TaNbVN3 (P3m1), Sb substituting for Ta, 1 in 4 by PBEsol => mean density of states in a window of roughly ±0.4 eV centred on E_F 0.113 states/eV per atom
Cs2FCl (P4/mbm) by SevenNet-l3i5 (machine-learned potential) => E_form -2.3 eV per atom
L12 Co3Ta, Nb_Ta defect, site fraction 1/8 by PBEsol => mean density of states in a window of roughly ±0.4 eV centred on E_F 1.064 states/eV per atom
Al2GaN3(11-20) surface (P3m1), 6.2 Å thick layer by PET-OMat-S+D3(BJ) (machine-learned potential) => surface formation energy 2.5 J m⁻²
BaCP2(10-10) surface (R-3m), 7.5 Å thick layer by PBEsol => conduction band minimum below the vacuum level 3.4 eV
In4Te5S (Cm), H_i^× defect, 30-atom cell, μ_i = μ_i(pure element) by PBE (remark: doubtful: it includes the strain energy of another functional's geometry) => defect formation energy 0.2 eV
Ca4F6BrCl (Pm) by PBEsol => E_form -3.5 eV per atom
Pb4AgO4Cl (P4/n) by rev-vdW-DF2 => cell parameter a 8.251 Å, lattice constant c 6.302 Å, density 8.022 g/cm3, mean nearest-neighbour (NN) spacing 2.296 Å, mean interlayer spacing ⟨d⟩ 6.301 Å; vs observed: a = 8.197, c = 6.257 Å (diffraction)
In2PAs (R3m), In_i^× defect, 28 atoms per supercell by PBE => computed ε(lowest unoccupied) − ε(highest occupied) 0.000 eV
w-BN (P63mc) by WC => atomic volume 6 Å³/atom; vs observed: BN (F-43m): volume 5.91 Å³/atom (diffraction)
ferroelectric LiNbO3 (R3c), (11-20) surface, 10.4 Å film by PBE => computed minimum direct energy gap 3.157 eV; vs observed: bulk LiNbO3 (R3c): smallest direct gap 4.3 eV (single crystal, 298 K, direct transition)
PdNbSi (Pnma) by PBE => mean density of states in a window of roughly ±0.4 eV centred on E_F 0.584 states/eV per atom
SrSO3 (P21/m) by r2SCAN => E_form -2.4 eV per atom; vs observed: SrSO3 (phase not stated): formation enthalpy -1177 kJ/mol (298 K)
PdK2Br4 (P4/mmm), Se_Br defect, site fraction 1/16 by PBE => cell parameter a 7.581 Å, lattice constant c 4.390 Å, d_avg (doped site to nearest atom) 2.366 Å, ΔV_atom/V_atom 0.143 %
TaFePb2O6 (Fm-3m) by AM05 (remark: not the ground state) => computed ε(lowest unoccupied) − ε(highest occupied) 0.063 eV
Cu2AsBr(11-20) surface (P3m1), 7.1 Å thick layer by RPBE (remark: doubtful: it includes the strain energy of another functional's geometry) => surface formation energy 0.0 J m⁻²
GaInS2(100) surface (Pmn21), 7.5 Å thick layer by PBEsol (remark: doubtful) => mean nearest-neighbour (NN) spacing 2.333 Å, separation of the closest pair of atoms 2.224 Å
AlIn5As5P (Pmm2) by PBEsol => incompressibility 59 GPa
paratellurite (TeO2), (001)-oriented surface, 9.3 Å thick layer by r2SCAN => conduction band minimum below the vacuum level 2.7 eV
SnC2Si9 (Cm) by r2SCAN => mean density of states in a window of roughly ±0.4 eV centred on E_F 0.235 states/eV per atom
kyawthuite (BiSbO4) by HSE06@PBE => computed widest band gap in the vicinity of the Fermi level 3.818 eV, computed ε(lowest unoccupied) − ε(highest occupied) 3.818 eV
CdI2-type MgBr2 (P-3m1), Se_Br defect, -0.5% biaxial strain in the (0001) plane, 1/18 doping by PBE+D3(BJ) => cell parameter a 3.795 Å, lattice constant c 6.222 Å, average distance from the dopant site to its 3 nearest neighbors 2.606 Å, ΔV_atom/V_atom -0.973 %
HfSi (P63/mmc) by r2SCAN (remark: doubtful: it includes the strain energy of another functional's geometry) => E_form -0.5 eV per atom; vs observed: HfSi (Pnma): formation enthalpy -34 kcal/mol (298 K, listed as formation energy)
Cu2Co (I4/mmm) by SevenNet-l3i5 (machine-learned potential) => lowest q = 0 optical phonon frequency ν_opt (minus sign if imaginary) 151.6 cm-1
ScTeCl, Si_Sc defect in a sheet, 25% Si-doped, at an in-plane biaxial strain of +1% by RPBE (remark: doubtful) => E_vac − E_F 4.7 eV
L12 Pd3Fe (Pm-3m), neutral Fe-on-Pd antisite, 32-atom cell by PBEsol => average nearest-neighbor outward relaxation at the defect site -0.032 Å, maximum displacement of a host atom from its unrelaxed position 0.048 Å
VScSiGe (Pmc21) by PBEsol => atomic volume 16 Å³/atom
InTe (Pnnm) by PBE => density 5.984 g/cm3, mean nearest-neighbour (NN) spacing 2.895 Å, cell parameter a 5.059 Å, unit-cell parameter b 11.81 Å, lattice constant c 4.503 Å, average distance from Te to its 3 nearest neighbors 2.924 Å; vs observed: InTe (I4/mcm): density 6.29 g/cm³ (298 K)
orthorhombic PdS2 (Pbca) by rVV10 => E_form -0.4 eV per atom; vs observed: formation enthalpy -81 kJ/mol (298 K, thermochemical tables)
Ga3PAsSb (Imm2) by PBEsol (remark: without LO-TO splitting) => highest Γ-point phonon frequency 331 cm-1
SnGeBi4Se8 (Cm), two-dimensional (2D) nanosheet, 2L by r²SCAN+D3(BJ) => mean nearest-neighbour (NN) spacing 2.817 Å, height difference Δz between the highest and lowest atoms 24.31 Å, mean interlayer spacing ⟨d⟩ 13.54 Å
Sn2SiGeO8 (Imm2) by r2SCAN (remark: doubtful: it includes the strain energy of another functional's geometry) => enthalpy of mixing ΔH_mix from the I41md end members SnGeO4 and SnSiO4 3.014 meV/atom